Q: What does SevenNet-0 (machine-learned potential) give for Th₂SbPTe₂ in P4̄m2, #115?
A: The formation energy from the elements is -1.1 eV/atom.

Task: estimate the LDA result for Sr2HfSnO6 in I4/m.
Answer: formation energy from the elements -3.4 eV/atom

Task: estimate the PBE result for Pb8S2Se3Te3 in Pmm2.
Answer: formation energy from the elements -0.5 eV/atom

Task: estimate the PBE+U result for LiTb₄CrO₈ in Cmmm, #65.
Answer: formation energy from the elements -3.4 eV/atom

Q: What does PBE give for CaZrBi₂ in R3̄m, #166?
A: The formation energy from the elements is -0.6 eV/atom.

Task: estimate the LDA result for ordered Ta₀.₅Nb₀.₅Co₃ in P4/mmm, #123.
Answer: formation energy from the elements -0.3 eV/atom

Q: What does PBEsol give for In4AlGaPAs5 in Cm?
A: The formation energy from the elements is -0.2 eV/atom.

Task: estimate the MACE-MPA-0 (machine-learned potential) result for Ba₂CuO₃ in Immm, #71.
Answer: formation energy from the elements -2.1 eV/atom

Q: What does PET-OMat-S (machine-learned potential) give for ordered Pt₂Ge₀.₅Si₀.₅ in P6̄m2, #187?
A: The formation energy from the elements is -0.3 eV/atom.

Q: What does SevenNet-l3i5 (machine-learned potential) give for MgRuP₂ in R3m, #160?
A: The formation energy from the elements is -0.2 eV/atom.

Q: What does PBEsol give for ZrMnGa₂ in Cmmm, #65?
A: The formation energy from the elements is -0.3 eV/atom.

Task: estimate the LDA result for TiTaC2 in P2/m.
Answer: formation energy from the elements -0.9 eV/atom

Q: What does SCAN give for Pb₂TiSnO₆ in I4/m, #87 (remark: doubtful: it includes the strain energy of another functional's geometry)?
A: The formation energy from the elements is -2.1 eV/atom.

Task: estimate the LAK result for MoP in P63/mmc.
Answer: formation energy from the elements -0.6 eV/atom

Task: estimate the LDA result for Ni₃Cu₃Sb₂ in Pmm2, #25 (remark: doubtful: it includes the strain energy of another functional's geometry).
Answer: formation energy from the elements 0.0 eV/atom

Q: What does PBEsol give for ordered Hf₀.₅Zr₀.₅GeO₄ in C222, #21?
A: The formation energy from the elements is -2.6 eV/atom.

Task: estimate the LDA result for MoSeTe in P6₃mc, #186 (remark: doubtful: it includes the strain energy of another functional's geometry).
Answer: formation energy from the elements -0.5 eV/atom

Task: estimate the PBE result for ordered In₀.₅Ga₀.₂₅Al₀.₂₅N in P3m1, #156.
Answer: formation energy from the elements -0.3 eV/atom

Task: estimate the r2SCAN result for NiSiC in F4̄3m, #216.
Answer: formation energy from the elements 0.9 eV/atom

Task: estimate the WC result for MgPbN₂ in R3̄m, #166.
Answer: formation energy from the elements 0.0 eV/atom

Q: What does PET-OMat-S+D3(BJ) (machine-learned potential) give for cubic K₂SnBr₆ in Fm3̄m, #225?
A: The formation energy from the elements is -1.5 eV/atom.
Experimentally, K2SnBr6 (phase not stated) has a formation enthalpy of -1218 kJ/mol (298 K).

Q: What does SevenNet-l3i5 (machine-learned potential) give for Pb3Tl2O5F2 in I4/mmm?
A: The formation energy from the elements is -1.1 eV/atom.

Task: estimate the RPBE result for C5Si7 in Cm (remark: doubtful: it includes the strain energy of another functional's geometry).
Answer: formation energy from the elements 0.3 eV/atom

Task: estimate the MACE-MPA-0 (machine-learned potential) result for CsKO in F-43m.
Answer: formation energy from the elements -1.0 eV/atom

Task: estimate the rev-vdW-DF2 result for ordered NbS₁.₅Se₀.₂₅Te₀.₂₅ in P3m1, #156 (remark: doubtful: it includes the strain energy of another functional's geometry).
Answer: formation energy from the elements -1.0 eV/atom

Task: estimate the SevenNet-l3i5 (machine-learned potential) result for TaNb3S7Te in Cm (remark: doubtful: it includes the strain energy of another functional's geometry).
Answer: formation energy from the elements -0.9 eV/atom

Task: estimate the SCAN result for InBe₄Au₃ in R3, #146 (remark: doubtful: it includes the strain energy of another functional's geometry).
Answer: formation energy from the elements -0.2 eV/atom

Task: estimate the PBEsol result for Zn₂AsBr in P3m1, #156.
Answer: formation energy from the elements -0.3 eV/atom

Q: What does r2SCAN give for NiCo2Se4 in Fd-3m?
A: The formation energy from the elements is -0.4 eV/atom.

Task: estimate the SevenNet-0 (machine-learned potential) result for MgNb₂O₆ in P4̄2₁m, #113.
Answer: formation energy from the elements -2.6 eV/atom
Experiment gives MgNb2O6 (Pbcn) a formation enthalpy of -2576 kJ/mol, or -2.966 eV/atom (powder, DSC heat of reaction of MgO with Nb2O5).

Q: What does SevenNet-0 (machine-learned potential) give for CrPtAs in P6̄2m, #189?
A: The formation energy from the elements is -0.2 eV/atom.

Q: What does PET-OMat-S (machine-learned potential) give for Co₂PtNiGe₈ in C2/m, #12?
A: The formation energy from the elements is -0.2 eV/atom.